optB86b-vdW run on Ba6Zn2Ga intermetallic [Fmmm] finished: ΔH_f = -0.23 eV/atom
r2SCAN run on Li2Ca6Sc4O11 (lithium calcium scandium oxide) [R-3m] finished: ΔH_f = -2.98 eV/atom
r2SCAN run on MoCrP4 [Cm] finished: ΔH_f = -0.42 eV/atom
r2SCAN run on Li2ZrBi2 [P-3m1] finished: ΔH_f = -0.50 eV/atom
r2SCAN run on NaHoF4 [C2] finished: ΔH_f = -4.01 eV/atom; vs measured: NaHoF4 (alloy, P-6): formation enthalpy -2308 kJ/mol, or -3.987 eV/atom (298 K, oxide melt solution calorimetry)
r2SCAN+rVV10 run on BaGeO7Te2 [C2] finished: ΔH_f = -1.76 eV/atom
r2SCAN run on NbTi2C2N [P-3m1] finished: ΔH_f = -1.21 eV/atom
r2SCAN run on Cu4Mn13Al11Te32 (copper manganese aluminum telluride) [P-4] finished: ΔH_f = -0.52 eV/atom